Calculated properties

compound & space group & system & functional & remark & result & observed \\
\hline
triclinic C₁₀H₂₀MgO₁₂ & P1̄, triclinic & pressurized to 1.5 GPa & rVV10 & - & volume per atom 8.0 Å³/atom & C10H20MgO12 (P-1) at ambient pressure: volume 8.84 Å³/atom (296 K, diffraction) \\
C22H12S4 & P-1 & at 3 GPa & SCC-DFTB+LJ (tight binding) & doubtful & average electron effective mass 2.99 m_0 & - \\
cubic BaSrSc₄O₈ & F4̄3m, cubic & - & SCAN & - & calculated min. direct gap 4.299 eV & - \\
monoclinic C₄H₄N₈ & P2₁/c, monoclinic & pressurized to 1.5 GPa & HSE06+D3 & - & calculated min. direct gap 3.518 eV & - \\
orthorhombic CdF₂ & Pnma, orthorhombic & - & BEEF-vdW & doubtful & reciprocal of the direction-averaged inverse hole effective mass 5.700 m_0 & - \\
monoclinic La₄PdO₇ & C2/m, monoclinic & - & r²SCAN & - & calculated min. direct gap 1.147 eV & - \\
tetragonal ErLa₂O₄Cl & P4/mmm, tetragonal & - & GGA-PBEsol & not the ground state & highest spin magnetic moment among all atomic sites 2.842 μ_B & - \\
orthorhombic FePd₃Pt₅ & Imm2, orthorhombic & ferromagnetic (110) planes stacked antiferromagnetically & r²SCAN & - & magnetic moment 0.00 Bohr magnetons per atom & - \\
monoclinic Ge & C2/m, monoclinic & - & GFN1-xTB (tight binding) & without LO-TO splitting & highest optical phonon frequency at Γ 245 cm⁻¹ & Ge (diamond, Fd-3m): highest zone-centre phonon 300.7 cm⁻¹ (single crystal, 298 K, Raman scattering) \\
monoclinic La₂Pd₄Pt₂Ga & C2/m, monoclinic & - & HSE & doubtful: it includes the strain energy of another functional's geometry & E_form -1.05 eV/atom & - \\
rhombohedral LiFeSn₂O₆ & R3, rhombohedral & up-up-down spin configuration & WC+U & - & highest spin magnetic moment among all atomic sites 4.170 μ_B; energy referenced to the calculation started from parallel spins -0.238 meV per Fe atom & - \\
monoclinic Li₂PbGeS₃Se & Cc, monoclinic & - & GGA-PBEsol & - & E_form -0.81 eV/atom & - \\
Au5Zn & P-62m & - & r²SCAN & - & density of states within about 0.2 eV of the Fermi energy 0.266 states/eV per atom & - \\
trigonal CaYPd₂Sn₂ & P3̄m1, trigonal & - & SOGGA & - & density of states within about 0.2 eV of the Fermi energy 0.430 states/eV per atom & - \\
cubic TaIr₂ & Fd3̄m, cubic & - & GGA-PBEsol & without LO-TO splitting & highest optical phonon frequency at Γ 301 cm⁻¹ & - \\
tetragonal Cu₄PtAl₅ & P4/mmm, tetragonal & - & EAM (force field) & - & elastic stiffness c11 61.93 GPa; elastic stiffness c12 94.90 GPa; elastic stiffness c13 86.35 GPa; elastic stiffness c33 174.9 GPa; elastic stiffness c44 41.06 GPa & - \\
beta-tin Si & I4₁/amd, tetragonal & - & r²SCAN & doubtful & absorption index k at 589 nm 4.354 & - \\
hexagonal ZrNi₇ & P6̄m2, hexagonal & - & SCAN+rVV10 & doubtful: it includes the strain energy of another functional's geometry & E_form -0.09 eV/atom & - \\
Ag3Ga2 & P-3m1 & - & PET-MAD-S 1.6 (machine-learned potential) & without LO-TO splitting & highest optical phonon frequency at Γ 207 cm⁻¹ & - \\
monoclinic Sc₂In₂P₃F₃ & C2, monoclinic & uniaxial strain ε = +1.5% along [010] & HSE & - & volume per atom 20.6 Å³/atom & - \\
rhombohedral Ba₂LuBiO₆ & R3̄, rhombohedral & - & BEEF-vdW & - & E_form -2.53 eV/atom & - \\
BaAl2O4 & P6322 & -1.2% uniaxial strain along [0001] & HSE & - & calculated min. direct gap 5.754 eV; elastic strain energy 1.361 meV/atom; uniaxial stress (tension positive) -2.471 GPa & BaAl2O4 (P63): optical gap 6.5 eV (roughly, at 10 K, by ultraviolet excitation spectroscopy, on a powder) \\
FeIr3 & Pm-3m & - & WC & - & calculated band gap 0.00 eV & - \\
rhombohedral Sr₂AuP & R3m, rhombohedral & - & GGA-PBEsol & without LO-TO splitting & highest optical phonon frequency at Γ 219 cm⁻¹ & - \\